{"formula": "SrCa2Te3 (strontium calcium telluride)", "sg": "C2/m, no. 12", "case": "C2/m order", "xc": "optPBE-vdW", "volume per atom [Å3/atom]": 34.5}
{"formula": "MnIrCuZn", "sg": "F-43m", "xc": "PET-OMat-S (machine-learned potential)", "remark": "not the ground state", "volume per atom [Å3/atom]": 13.6}
{"formula": "BaHSeBr", "sg": "P63mc", "xc": "N12", "volume per atom [Å3/atom]": 30.8}
{"formula": "Pb3HgTe4 (lead mercury telluride)", "sg": "P4/mmm, no. 123", "case": "at 8 GPa", "xc": "DFT-r2SCAN", "volume per atom [Å3/atom]": 29.1}
{"formula": "Fe2Co2Pd3", "sg": "R3m", "case": "+2.4% biaxial strain in the (0001) plane", "xc": "MACE-MPA-0 (machine-learned potential)", "volume per atom [Å3/atom]": 13.9}
{"formula": "CsTlRuBr6 (cesium thallium ruthenium bromide)", "sg": "P4/nmm, no. 129", "xc": "DFT-r2SCAN", "volume per atom [Å3/atom]": 32.2}
{"formula": "TaMnSe5 (tantalum manganese selenide)", "sg": "P21/m, no. 11", "case": "-0.75% uniaxial strain along [010]", "xc": "rVV10", "remark": "not the ground state", "volume per atom [Å3/atom]": 22.4}
{"formula": "ordered Sn0.375Ge0.3125Si0.3125", "sg": "P3m1, no. 156", "case": "+2% biaxial strain in the (0001) plane", "xc": "SOGGA", "volume per atom [Å3/atom]": 26.5}
{"formula": "Cr2B", "sg": "Fddd", "case": "+1.2% biaxial strain in the (001) plane", "experiment": "unstrained Cr2B (I4/mcm): volume = 9.67 Å³/atom (diffraction)", "xc": "DFT-r2SCAN", "volume per atom [Å3/atom]": 9.4}
{"formula": "intermetallic Mn3FeHg2Al2", "sg": "Fmmm, no. 69", "xc": "optPBE-vdW", "volume per atom [Å3/atom]": 15.3}
{"formula": "Pb7S6Se2Sn", "sg": "P2/m, no. 10", "case": "+1.5% biaxial strain in the (100) plane", "xc": "DFT-PBEsol", "volume per atom [Å3/atom]": 26.5}
{"formula": "Ge4H6Cl10Si4", "sg": "P-1", "xc": "rVV10", "volume per atom [Å3/atom]": 22.5}
{"formula": "intermetallic CoNiIn12", "sg": "I4/mmm, no. 139", "case": "-1.5% biaxial strain in the (110) plane", "xc": "PET-OMat-S (machine-learned potential)", "volume per atom [Å3/atom]": 23.9}
{"formula": "intermetallic NiAu8In5", "sg": "Amm2, no. 38", "xc": "DFT-PBEsol", "volume per atom [Å3/atom]": 18.2}
{"formula": "PbCd3S3Se", "sg": "R3m", "case": "at 2 GPa", "xc": "DFT-r2SCAN", "volume per atom [Å3/atom]": 27.5}
{"formula": "intermetallic CuCo5", "sg": "Cmmm, no. 65", "xc": "DFT-HSE06", "remark": "doubtful: the cell isn't fully relaxed", "volume per atom [Å3/atom]": 11.9}